Simulation summary

The (110) surface of PtAg5 in P4/mmm (8.0 Å film) was studied in DFT-HSE06, where its theoretical band gap equals 0.0 eV.

Within DFT-HSE06, Pb$_{7}$Ga$_{2}$ in P-31m is found to have a density of states within about 0.4 eV of the Fermi level of 0.430 states/eV per atom.

Within DFT-r2SCAN, Ag$_{5}$Pb$_{2}$O$_{6}$ in P-31m is found to have a lattice constant a of 5.948 Å and a lattice constant c of 6.468 Å. In experiments on it, a = 5.941, c = 6.435 Å (diffraction).

Within DFT-PBEsol, a (100) film of CaMg$_{2}$Cu$_{4}$ (with a thickness of about 13 Å, orientation given in the ordered crystal's own axes) is found to have a lattice constant a of 5.351 Å, a lattice constant b of 6.569 Å, a mean distance to the nearest neighbour of 2.534 Å and a height between the outermost atoms of 11.94 Å.

Within DFT-r2SCAN, a neutral Mg-on-Y antisite in Mg3Y3IrAgCu in P3 (27-atom cell) is found to have a density of states within about 0.4 eV of the Fermi level of 0.662 states/eV per atom.

V$_{6}$B$_{3}$C in C2/m was studied in DFT-PBEsol, where its formation energy equals -0.5 eV/atom.

CuAgMoTe$_{4}$ in P222 was studied in SG4 (remark: doubtful: it includes the strain energy of another functional's geometry), where its energy of mixing from Cu2MoTe4 and Ag2MoTe4 in the P-42m structure equals -0.463 meV/atom.

The (001) surface of Ta3Al2C in P4132 (5.3 Å film) was studied in MS1, where its work function equals 3.9 eV.

HgZn$_{2}$SeTe$_{2}$ in P3m1 was studied in vdW-DF3-opt2, where its theoretical gap between filled and empty levels equals 0.000 eV.

The (10-11) surface plane of 4H-Ge (7.6 Å layer with hydrogen surface passivation) was studied in DFT-r2SCAN, where its theoretical smallest direct gap equals 1.418 eV.

Pt substituting for Ni in NbNi3Se4 in P-43m (1 in 12) was studied in PBEsol+DMFT, where its largest lasting moment of a d shell in the paramagnet equals 0.386 μB and its largest instantaneous moment of a d shell equals 1.669 μB.

The (11-20) surface plane of GaBN$_{2}$ in P3m1 (7.2-Å-thick slab) was studied in mTASK, where its theoretical smallest direct gap equals 3.326 eV.

ScRhNiZn in F-43m was studied in r2SCAN+rVV10, where its density of states within about 0.4 eV of the Fermi level equals 0.448 states/eV per atom.

Within DSH, substitutional zirconium on the scandium site in Lu$_{2}$ScAlO$_{6}$ in C2/m (1 out of 4) is found to have a theoretical widest gap near the Fermi level of 4.473 eV, a theoretical gap between filled and empty levels of 1.939 eV, a net spin moment of the cell of 1 μB and a largest spin moment on one atom of 0.345 μB.

A neutral missing cobalt atom in CoTeBr in Cm (supercell size: 36 atoms, reference: pure elements) was studied in rVV10 (remark: doubtful: it relaxed to a cell whose proportions differ from the given one's by over 8%), where its formation energy equals 0.8 eV.

The (010) surface of Ca2AuGe2 in C2/m (8.9 Å film) was studied in DFT-PBEsol, where its density of states within about 0.2 eV of the Fermi level equals 0.424 states/eV per atom.

Within optB86b-vdW, the (100) surface plane of BaAgGaGe$_{2}$ in I-4m2 (9.2-Å-thick slab) is found to have a density of states within about 0.2 eV of the Fermi level of 0.425 states/eV per atom.

Substitutional selenium on the boron site in α-MoB$_{2}$ (Se doping level: 12.5%) was studied in PBEsol+DMFT, where its largest lasting moment of a d shell in the paramagnet equals 0.068 μB and its largest instantaneous moment of a d shell equals 1.731 μB.

Substitutional strontium on the barium site (18-fold site) in Ba$_{3}$Ga$_{5}$ in P6$_{3}$/mmc (1 out of 12) was studied in DFT-r2SCAN, where its lattice constant a equals 5.973 Å, its lattice constant c equals 14.18 Å, its mean distance from the doped site to its 18 nearest neighbours equals 3.844 Å and its change in volume per atom equals -0.518 %.

A neutral missing gold atom (site 1 of 3) in Au$_{8}$Al in C2/m (27 atoms per supercell) was studied in DFT-PBEsol, where its mean outward shift of the defect site's first shell of neighbours equals -0.059 Å and its largest shift of a host atom equals 0.173 Å.

Within r2SCAN+rVV10, Sn2Sb2STe4 in P-3m1 is found to have a lattice constant a of 4.286 Å and a lattice constant c of 17.32 Å.

Within DFT-HSE06, SrSbO$_{2}$Cl in P2$_{1}$/m is found to have a volume of 22 Å³/atom.

Within DFT-HSE06, the (010) surface plane of LaY$_{5}$As$_{6}$ in C2/m (18.5-Å-thick slab) is found to have a theoretical band gap of 0.0 eV.

Within DFT-r2SCAN, substitutional tin on the zinc site in beta-ZnMoO$_{4}$ (1 out of 4) is found to have a lattice constant a of 4.713 Å, a lattice constant b of 5.711 Å, a lattice constant c of 4.959 Å, a mean distance from the doped site to its 6 nearest neighbours of 2.100 Å and a change in volume per atom of 2.058 %.